Formula	Symmetry	System	Theory	Cell volume per atom [Å³ per atom]	measured
Pd3 Ti1	P6<sub>3</sub>/mmc, No. 194	-	DFT (LDA)	14.1	Pd3 Ti1 (Pm-3m): volume = 13.94 Å³/atom (diffraction)
TiPt2Cd	Pmma	-	DFT-r2SCAN	16.4	-
Al2 Ir2 Pt1 Sb1 Ta3	P-4m2, No. 115	-	DFT-r2SCAN	18.7	-
Ba5 F21 Mo4 O9 Ta1	P1, No. 1	-	DFT-r2SCAN	14.6	-
C12 Cs13 Pd5	R-3, No. 148	-	DFT-r2SCAN	32.5	-
Ru1 Si1 Te1	P2<sub>1</sub>/c, No. 14	-	r2SCAN+rVV10	19.0	-
Ba5 O4 Te1	Cmcm, No. 63	-	DFT-r2SCAN	26.6	-
C39 Ca6 Nb34	I4/m, No. 87	-	DFT-r2SCAN	11.8	-
Ag1 K1 Te4 Y2	Cmcm, No. 63	-	r2SCAN+rVV10	31.9	-
C4 Fe1 Sc3	Immm, No. 71	no spin	DFT-r2SCAN	11.0	C4 Fe1 Sc3 (Immm): volume = 11.16 Å³/atom (293 K, diffraction)
B1 Mo1 Ta1	Fmmm, No. 69	-	DFT-r2SCAN	12.8	-
Ag2 Ga6 Ti3 Zn1	P4/mmm, No. 123	-	r2SCAN+rVV10	15.4	-
Co1 Ni1 O8 Rh4	F-43m, No. 216	-	DFT-r2SCAN	10.9	-
CaTiV2O7	Pnma	-	r2SCAN+U	13.1	-
Ba5 Hf1 In3 O18 Ta3	P3m1, No. 156	-	DFT-r2SCAN	14.8	-
Gd3GaO6	Cmc21	-	DFT-r2SCAN	13.9	volume = 13.89 Å³/atom (diffraction)
Ti7Ta2Sn2C6As2	P2/m	-	DFT-r2SCAN	13.4	-
ordered Ca<sub>2</sub>Ge<sub>0.5</sub>Si<sub>0.5</sub>O<sub>4</sub>	P2<sub>1</sub>/m, No. 11	-	r2SCAN+rVV10	13.9	-
Pa1 V44	I4/mmm, No. 139	-	DFT-r2SCAN	13.4	-
Cs1 Pd1 Rh2 Te6	P-31m, No. 162	-	DFT-r2SCAN	29.7	-
pyrochlore thallium niobate	-	-	r2SCAN+rVV10	15.0	-
Sn1 Ta3	Pm-3n, No. 223	-	DFT-r2SCAN	18.5	volume = 18.36 Å³/atom (diffraction)
Au4Si5O12	I-4	-	DFT-HSE06	26.9	-
Gd4 Ir1 Te3	R-3m, No. 166	-	r2SCAN+rVV10	28.5	-